Mg2AgAlS4 (#39) by LDA (remark: doubtful: it includes the strain energy of another functional's geometry) => relative energy E_rel (reference: I-42m ordering) 24.34 meV/atom
δ-Al3Ni2 (#164), sheared by +3% between the [1-100] and [11-20] axes by PBEsol => calculated energy gap 0.00 eV
Cd4HgTe2Se3 (#8) by Stillinger-Weber (force field) => VRH shear modulus G 23.04 GPa, VRH-averaged elastic modulus E 59.57 GPa, VRH Poisson's ratio 0.293, speed of sound (longitudinal, polycrystalline) 3.538 km s⁻¹, transverse wave speed cT in a polycrystalline solid 1.915 km s⁻¹, Debye temperature ΘD from the average sound velocity 204.3 K
TaNb2VN4 (Pmm2), +3% biaxial strain in the (001) plane by r2SCAN+rVV10 => strain energy 41.87 meV/atom, average in-plane stress (σxx + σyy)/2 (tensile > 0) 20.90 GPa
GePTe3 (#148) by MACE-MPA-0+D3(BJ) (machine-learned potential) => volume per atom 28.0 Å³/atom
Pt3CuNiAl3 (I4mm), +2% biaxial strain in the (100) plane by r2SCAN => density of states within about 0.4 eV of the Fermi energy 0.433 states/eV per atom, strain energy 8.798 meV/atom, average in-plane stress (σxx + σyy)/2 (tensile > 0) 5.045 GPa
TiPt2S3Se3 (#156) by HSE06+D3(BJ) (remark: doubtful: it includes the strain energy of another functional's geometry) => enthalpy of formation -0.74 eV/atom
Sr2SbI (#166) by r2SCAN => electron band mass 0.40 m₀
Cu3SbTe4 (#12) by PET-MAD-S 1.6 (machine-learned potential) => VRH shear modulus G 19.20 GPa, VRH-averaged elastic modulus E 51.05 GPa, VRH Poisson's ratio 0.330, speed of sound (longitudinal, polycrystalline) 3.259 km s⁻¹, transverse wave speed cT in a polycrystalline solid 1.643 km s⁻¹, Debye temperature ΘD from the average sound velocity 190.1 K
Mg2GdAg (#139) by PBEsol => volume per atom 21.4 Å³/atom
SbGaO2Se (#99) by PBEsol => static dielectric constant 76.0
TaAg (#123) by r2SCAN => density of states within about 0.2 eV of the Fermi energy 0.818 states/eV per atom, mean Fermi velocity ⟨vF⟩ 5.662 10⁵ m/s
Ag2B2S2TeSe (#5) by HSE06 => mass per unit volume 5.699 g/cm^3, mean distance to the closest neighbouring atom 2.150 Å, cell parameter a 10.33 Å, b lattice parameter 5.489 Å, c 6.100 Å, interaxial angle β in the conventional cell 121.1 °
Cu2Ag7 (#162), P = 12 GPa by HSE06 => density of states within about 0.2 eV of the Fermi energy 0.192 states/eV per atom
NaCl-type CdS by GW (G₀W₀@PBE) => calculated energy gap 0.87 eV; vs experimental value: CdS (hexagonal (greenockite)): band gap 2.42 eV (direct)
TiIr7 (Fm-3m) by HSEsol => calculated energy gap 0.00 eV
C2H6Cl2SSe (P21) by PBEsol (remark: doubtful: it includes the strain energy of another functional's geometry) => enthalpy of formation -0.27 eV/atom
VZrS2Se2 (C2/m) by BEEF-vdW => enthalpy of formation -1.05 eV/atom
Ti2Ir2Co2ZnGa (#115) by r2SCAN+rVV10 => calculated energy gap 0.00 eV
Lu4Sc2IrO12 (#1) by vdW-DF-C09 => calculated energy gap 0.22 eV
Sc2Fe17 (#166) by MACE-MPA-0 (machine-learned potential) => enthalpy of formation 0.00 eV/atom
LiIr2AgO6 (R3) by MACE-MPA-0 (machine-learned potential) => volume per atom 11.0 Å³/atom
BiFe2F9 (#150) by PBEsol (remark: not the ground state) => reciprocal of the direction-averaged inverse hole effective mass 1.161 m₀, largest atomic spin magnetic moment 4.176 Bohr magnetons
Zr8Fe3Pt (#21) by LAK (remark: doubtful: it includes the strain energy of another functional's geometry) => enthalpy of formation -0.01 eV/atom
Zr2BiSb3 (#42) by PBEsol => enthalpy of formation -0.54 eV/atom
FeNi5 (Cmmm), +4.5% uniaxial strain along [001] by mBEEF => total magnetic moment per atom 1.11 μ_B/atom
SnSeO5 (C2/c), at 6 GPa by LAK => reciprocal of the direction-averaged inverse hole effective mass 2.854 m₀, median ħω of optical transitions 10.06 eV
NbRe (#65) by WC => density of states within about 0.2 eV of the Fermi energy 0.584 states/eV per atom, mean Fermi velocity ⟨vF⟩ 7.060 10⁵ m/s
alpha-Ti (#194) by LDA => volume per atom 16.1 Å³/atom; vs experimental value: volume 17.66 Å³/atom (diffraction)
Mo3Al4 (#139) by r2SCAN => mass per unit volume 6.172 g/cm^3, mean distance to the closest neighbouring atom 2.684 Å, cell parameter a 3.207 Å, c 20.70 Å, Mo-site bond distance averaged over the first neighbor shell 2.702 Å
ordered Hg0.6Zn0.4Te (#8) by Stillinger-Weber (force field) (remark: without LO-TO splitting) => top zone-centre optical mode 263 cm^-1
CsH (Pm-3m) by PBEsol => cell parameter a 3.730 Å, mass per unit volume 4.284 g/cm^3, mean distance to the closest neighbouring atom 3.230 Å, shortest center-to-vertex distance in the H coordination polyhedron 3.230 Å, distance from hydrogen to the furthest atom in its first coordination sphere 3.230 Å; vs experimental value: a = 3.82 Å (powder, 100 K); CsH (cubic, Fm-3m): density 3.42 g/cm³ (298 K)